1. Ba2IrO4 (I4/mmm): MACE-MPA-0 (machine-learned potential) (remark: without LO-TO splitting) highest zone-center phonon frequency 488 cm-1
2. trigonal Ba2SH2 (No. 164): DFT-PBEsol (remark: without LO-TO splitting) highest zone-center phonon frequency 741 cm-1
3. SrCr2Sb2 (P-3m1): DFT-PBEsol (remark: without LO-TO splitting) highest zone-center phonon frequency 207 cm-1
4. tetragonal VHfO4 (No. 109): PET-OMat-S (machine-learned potential) (remark: without LO-TO splitting) highest zone-center phonon frequency 780 cm-1
5. GaTe (R-3m), +1.5% uniaxial strain along [11-20], other dimensions held: r2SCAN+D3(BJ) (remark: without LO-TO splitting) highest zone-center phonon frequency 288 cm-1; vs lab value: unstrained GaTe (monoclinic, C2/m): highest zone-centre phonon 283.8 cm⁻¹ (angle-resolved polarized Raman)
6. cubic Cs3SO4F (No. 215): DFT-r2SCAN (remark: without LO-TO splitting) highest zone-center phonon frequency 1082 cm-1
7. cubic CuTi3 (No. 223): DFT-HSE06 (remark: without LO-TO splitting) highest zone-center phonon frequency 309 cm-1
8. Pd7Cd (Fm-3m), -1.2% uniaxial strain along [110]: DFT-r2SCAN (remark: without LO-TO splitting) highest zone-center phonon frequency 223 cm-1
9. trigonal PbBaBO3Br (No. 143), biaxial ε∥ = -2.4%, (0001) plane: DFT-PBEsol (remark: without LO-TO splitting) highest zone-center phonon frequency 1229 cm-1
10. tetragonal ordered LaIn0.5Ga0.5 (No. 123): DFT-r2SCAN (remark: without LO-TO splitting) highest zone-center phonon frequency 120 cm-1
11. monoclinic AlNaSe2 (No. 5), under uniaxial strain of -2.4% in the [010] direction: DFT-r2SCAN (remark: without LO-TO splitting) highest zone-center phonon frequency 443 cm-1
12. tetragonal KP3 (No. 140): DFT-PBEsol (remark: without LO-TO splitting) highest zone-center phonon frequency 777 cm-1
13. monoclinic ordered In0.6Ga0.2Al0.2P (No. 8): DFT-r2SCAN (remark: without LO-TO splitting) highest zone-center phonon frequency 423 cm-1
14. 2H-NbSe2, biaxial ε∥ = +3%, (0001) plane: DFT (LDA) (remark: without LO-TO splitting) highest zone-center phonon frequency 276 cm-1
15. In2Ga3P2As3 (Imm2): PET-MAD-S 1.6 (machine-learned potential) (remark: without LO-TO splitting) highest zone-center phonon frequency 347 cm-1
16. rhombohedral ScGdO2 (No. 166), constrained to the LuScO2 lattice: SevenNet-l3i5 (machine-learned potential) (remark: without LO-TO splitting) highest zone-center phonon frequency 655 cm-1
17. rhombohedral TaAgCl6 (No. 148), biaxial ε∥ = +0.75%, (0001) plane: DFT-HSE06 (remark: without LO-TO splitting) highest zone-center phonon frequency 380 cm-1
18. Mg2AlTaO6 (Fm-3m): DFT-r2SCAN (remark: without LO-TO splitting) highest zone-center phonon frequency 979 cm-1
19. rhombohedral ordered In0.6Al0.4As0.2Sb0.8 (No. 160), under biaxial strain of -1.5% in the (0001) plane, other dimensions fixed: DFT-r2SCAN (remark: without LO-TO splitting) highest zone-center phonon frequency 359 cm-1
20. rhombohedral AlGa2Y2As5 (No. 160): PET-MAD-S 1.6 (machine-learned potential) (remark: without LO-TO splitting) highest zone-center phonon frequency 361 cm-1
21. TiFeNiAl (F-43m), +4.5% biaxial strain in the (001) plane: DFT-PBEsol (remark: without LO-TO splitting) highest zone-center phonon frequency 373 cm-1
22. tetragonal SnCu2Au2Sb (No. 107): MACE-MPA-0 (machine-learned potential) (remark: without LO-TO splitting) highest zone-center phonon frequency 152 cm-1
23. hexagonal Nb3Ta4 (No. 191), biaxial ε∥ = -2.4%, (0001) plane: DFT-HSE06 (remark: without LO-TO splitting) highest zone-center phonon frequency 345 cm-1
24. monoclinic LuAcNa2S4 (No. 10), constrained to the Na2AcLuSe4 lattice: MACE-MPA-0+D3(BJ) (machine-learned potential) (remark: without LO-TO splitting) highest zone-center phonon frequency 255 cm-1